Computed values

Formula & Symmetry & Case & Functional & Remark & Result & measured \\
\hline
Ti$_{2}$LaNaO$_{6}$ & P4/mmm & - & MACE-MPA-0+D3(BJ) (machine-learned potential) & - & shear modulus (Hill average) 98.24 GPa; Young's modulus (Hill average) 252.6 GPa; elastic constant C11 349.7 GPa; elastic constant C12 101.6 GPa; elastic constant C13 132.3 GPa; elastic constant C33 333.3 GPa & - \\
CoAgO$_{2}$ & P6$_{3}$mc & - & BLYP & - & energy relative to the R-3m structure 4.59 meV/atom & - \\
Ge$_{2}$Ga$_{2}$O$_{5}$ & P-3m1 & - & rev-vdW-DF2 & - & lattice constant a 3.104 Å; lattice constant c 12.83 Å; density 5.660 g/cm³; mean distance to the nearest neighbour 2.133 Å; shortest distance from O to its first shell of neighbours 1.922 Å; longest distance from O to its first shell of neighbours 2.342 Å & - \\
Cd$_{4}$KP$_{3}$ & R-3m & biaxial ε$_{∥}$ = -3%, (0001) plane & PET-OMAD-S (machine-learned potential) & without LO-TO splitting & top optical phonon 298 cm-1 & - \\
Li4Cd2SnGeS8 & Pm & at 1 GPa & PBE0@PBE & - & calculated smallest direct gap 3.943 eV & - \\
AlCd & Pm-3m & - & rSCAN & doubtful & mean Fermi velocity 16.09 10⁵ m/s & - \\
Nb$_{2}$Se$_{2}$STe & - & free-standing 2D crystal & r²SCAN & doubtful & work function 5.37 eV & - \\
Zn$_{7}$S$_{6}$Se & Imm2 & biaxial ε$_{∥}$ = -1.5%, (001) plane & r²SCAN & - & volume 19.7 Å³/atom & - \\
Co$_{5}$Re$_{3}$ & Pmm2 & biaxial ε$_{∥}$ = -2.4%, (010) plane & PET-OMat-S (machine-learned potential) & - & energy relative to the unstrained cell 22.53 meV/atom; mean in-plane stress, positive in tension -12.81 GPa & - \\
TiO2(B) & C2/m & -0.8% biaxial strain in the (001) plane & GGA-PBE & - & energy relative to the unstrained cell 1.685 meV/atom; mean in-plane stress, positive in tension -2.679 GPa & - \\
ordered In$_{0.5}$Ga$_{0.5}$S & - & free-standing 2D crystal & GGA-PBE & - & calculated smallest direct gap 1.899 eV & - \\
ScIn3Al2N6 & Cm & +2.4% shear strain between [100] and [010] & GGA-PBEsol & - & calculated smallest direct gap 1.117 eV & - \\
Al$_{2}$CuNi & P2/m & biaxial ε$_{∥}$ = +0.5%, (001) plane & GGA-PBEsol & - & longest distance from Cu to its first shell of neighbours 2.724 Å; strain normal to the (001) plane -0.306 % & - \\
Al$_{4}$Ga$_{4}$N$_{7}$As & Cm & - & GGA-PBEsol & - & mean distance from the As site to its 4 nearest neighbours 2.284 Å & - \\
PbCsBr$_{2}$I & P4/mmm & +1.6% axial strain in the [110] direction & GGA-PBEsol & without LO-TO splitting & top optical phonon 87 cm-1 & - \\
wurtzite BeTe & P63mc & -3.6% biaxial strain in the (0001) plane & SevenNet-l3i5 (machine-learned potential) & - & volume 21.6 Å³/atom & - \\
YScN2 & Cm & - & GGA-PBE & - & energy of formation -1.77 eV/atom & - \\
rock-salt YS & Fm-3m & - & r²SCAN & - & density of states within about 0.2 eV of the Fermi level 0.435 states/eV per atom; mean Fermi velocity 9.147 10⁵ m/s & - \\
Al$_{2}$YScO$_{6}$ & P4/mmm & - & r²SCAN & - & calculated band gap 2.15 eV & - \\
ordered AgCl$_{0.5}$Br$_{0.5}$ & Imma & - & HSE06@PBE & - & calculated smallest direct gap 1.962 eV & - \\
Ga8SeS7 & P3m1 & at 2 GPa & PBE+D3(BJ) & - & lattice constant a 3.572 Å; lattice constant c 30.04 Å; density 4.307 g/cm³; mean distance to the nearest neighbour 2.341 Å; shortest distance from Ga to its first shell of neighbours 2.330 Å; longest distance from Ga to its first shell of neighbours 2.428 Å & - \\
Pb2HfSnO6 & P4/mmm & - & LDA & - & mean electron mass 0.27 m_e & - \\
AlCuIr & P3m1 & under 9 GPa & LAK & - & density of states within about 0.2 eV of the Fermi level 0.403 states/eV per atom; mean Fermi velocity 6.178 10⁵ m/s & - \\
Ta$_{2}$Ti$_{2}$Si$_{3}$Ge & Pmm2 & - & MACE-MPA-0 (machine-learned potential) & - & lowest optical phonon at the zone centre (negative if imaginary) 82.26 cm⁻¹ & - \\
MoB4 & Immm & - & GGA-PBEsol & - & density of states within about 0.2 eV of the Fermi level 0.080 states/eV per atom & - \\
HgHF & F-43m & - & HSE06@PBE & - & calculated smallest direct gap 2.352 eV & - \\
TiMoN$_{2}$ & P-6m2 & - & PET-MAD-S 1.6 (machine-learned potential) & without LO-TO splitting & top optical phonon 647 cm-1 & - \\
SnCdO2 & P4mm & at 2 GPa & vdW-DF-cx & - & volume 18.0 Å³/atom & - \\
Al$_{3}$B$_{5}$N$_{8}$ & P3m1 & under 3 GPa & LDA & - & density of states within about 0.4 eV of the Fermi level 0.178 states/eV per atom & - \\
PbGe2SnTe5 & P3m1 & -1% biaxial strain in the (0001) plane & rev-vdW-DF2 & - & lattice constant a 4.232 Å; lattice constant c 17.43 Å; density 6.813 g/cm³; mean distance to the nearest neighbour 2.960 Å; shortest distance from Pb to its first shell of neighbours 3.027 Å; longest distance from Pb to its first shell of neighbours 3.027 Å & - \\
CeB$_{3}$C$_{3}$ & R3m & - & GGA-PBEsol & - & net moment 0.02 μB/atom & - \\
zinc-blende GaAs & F-43m & - & GGA-PBEsol & without LO-TO splitting & top optical phonon 263 cm-1 & highest zone-centre phonon = 269 cm⁻¹ (far-infrared ellipsometry) \\